First-principles data

Crystal, Space group, Case, experimental value, Theory, Remark, Result
trigonal MgCo2O3, P3m1, under 16 GPa pressure, -, RPBE, -, net magnetization 0.81 Bohr magnetons per atom
tetragonal SrPbNb2O6, P4/mmm, -, -, MACE-MPA-0 (machine-learned potential), -, Hill shear modulus 57.12 GPa; Hill-averaged Young's modulus 154.3 GPa; elastic modulus C11 306.2 GPa; elastic modulus C12 109.0 GPa; elastic modulus C13 110.4 GPa; elastic modulus C33 280.5 GPa
rhombohedral InSc3O6, R-3, -, -, DFT (PBE), -, conduction-band effective mass 0.55 m₀
Ru2CoNi, P3m1, -, -, BLYP, -, calculated band gap 0.00 eV
Sn3GeSi2N8, Pm, "+2.4% biaxial strain in the (001) plane, other dimensions held", -, DFT (PBEsol), -, conduction-band effective mass 0.22 m₀
orthorhombic RuCo3Ni2, Pmmm, -, -, MACE-MPA-0 (machine-learned potential), -, formation energy per atom 0.09 eV per atom
orthorhombic CsLuHf2O6, Pmm2, -, -, DFT (PBE), doubtful: it includes the strain energy of another functional's geometry, formation energy per atom -3.17 eV per atom
hcp Ti, -, -, volume 17.64 Å³/atom (diffraction), DFT (PBE), -, average volume per atom 17.4 Å^3/atom
monoclinic In4O3, P2_1/m, -, -, PBE+D3(BJ), -, formation energy per atom -1.02 eV per atom
cubic InBi, Fm-3m, -, -, DFT (PBEsol), without LO-TO splitting, maximum zone-center phonon frequency (no LO-TO splitting) 95 cm⁻¹
defect stannite ZnGa2S4, -, -, -, PET-OMAD-S+D3(BJ) (machine-learned potential), -, formation energy per atom -0.84 eV per atom
NaSrP, P-62m, +1% biaxial strain in the (0001) plane, -, DFT (PBE), without LO-TO splitting, maximum zone-center phonon frequency (no LO-TO splitting) 233 cm⁻¹